## Cs2MgCdBr6 in P-3m1, No. 164, 1 + 1 superlattice
vdW-DF-cx results
remark: doubtful
harmonic mean of the directional hole effective masses: 1.278 m₀

## K2TeCl6 in Fm-3m, No. 225
PBE results
harmonic mean of the directional hole effective masses: 1.437 m₀

## NaBiTeSe in P3m1, No. 156, 1 + 1 superlattice
r²SCAN results
harmonic mean of the directional hole effective masses: 0.293 m₀

## B4AsPSb2 in R3m, No. 160, 1 + 1 superlattice
revPBE results
harmonic mean of the directional hole effective masses: 0.238 m₀

## NaCl-type BaTe
PBE results
harmonic mean of the directional hole effective masses: 0.388 m₀

## half-Heusler TiNiSi
PBE results
harmonic mean of the directional hole effective masses: 1.109 m₀

## PbSnSTe in R3m, No. 160
mBJ results
harmonic mean of the directional hole effective masses: 0.153 m₀

## Mo2TeSSe2 in R3m, No. 160, 1 + 1 superlattice
r2SCAN+rVV10 results
harmonic mean of the directional hole effective masses: 0.912 m₀

## In2GaAlP4 in Pmm2, No. 25
PBE+D3 results
harmonic mean of the directional hole effective masses: 0.221 m₀

## LiAsSe2 in Cm, No. 8
PBEsol results
harmonic mean of the directional hole effective masses: 0.253 m₀

## 2H-WSe2 in P6_3/mmc, No. 194
LDA results
harmonic mean of the directional hole effective masses: 0.834 m₀
lab value: WSe2 (1H monolayer, P63/mmc): hole mass 0.4 m_e (monolayer, doped, scanning SET compressibility)

## Zn4S2TeSe in P-4m2, No. 115, 1 + 1 superlattice
GLLB-SC results
remark: doubtful
harmonic mean of the directional hole effective masses: 0.495 m₀

## TlPbI3 in Cmcm, No. 63
LDA results
harmonic mean of the directional hole effective masses: 0.528 m₀

## half-Heusler ZrNiGe in F-43m
mBJ results
harmonic mean of the directional hole effective masses: 0.602 m₀

## Bi2ScAlO6 in R3m, 2 + 2 superlattice
PBEsol results
harmonic mean of the directional hole effective masses: 1.596 m₀

## wurtzite CdTe in P6_3mc, No. 186
PBEsol results
harmonic mean of the directional hole effective masses: 0.144 m₀
lab value: CdTe (F-43m): hole mass 0.72 mₑ (of the heavy hole)

## MgCdZn2S4 in P3m1, 1 + 1 superlattice
PBEsol results
harmonic mean of the directional hole effective masses: 0.518 m₀

## Sn4TeSeS6 in C2, No. 5, 1 + 1 superlattice
LDA results
remark: doubtful
harmonic mean of the directional hole effective masses: 1.668 m₀

## LaAgO2 in R-3m, No. 166
r²SCAN results
remark: doubtful
harmonic mean of the directional hole effective masses: 2.636 m₀

## wurtzite AlSb
PBE+D3(BJ) results
harmonic mean of the directional hole effective masses: 0.218 m₀
lab value: AlSb (zincblende, F-43m): hole mass 0.4 m_e (300 K)

## MgZnPI in Pc, No. 7, 2 + 2 superlattice
PBEsol results
remark: doubtful
harmonic mean of the directional hole effective masses: 0.317 m₀

## SrSe2 in I4/mmm, No. 139
r²SCAN results
harmonic mean of the directional hole effective masses: 0.723 m₀

## Sn4SSeTe2 in Pm, No. 6
LDA results
harmonic mean of the directional hole effective masses: 0.176 m₀

## NaAsSe2 in Cm
PBEsol results
remark: doubtful
harmonic mean of the directional hole effective masses: 0.208 m₀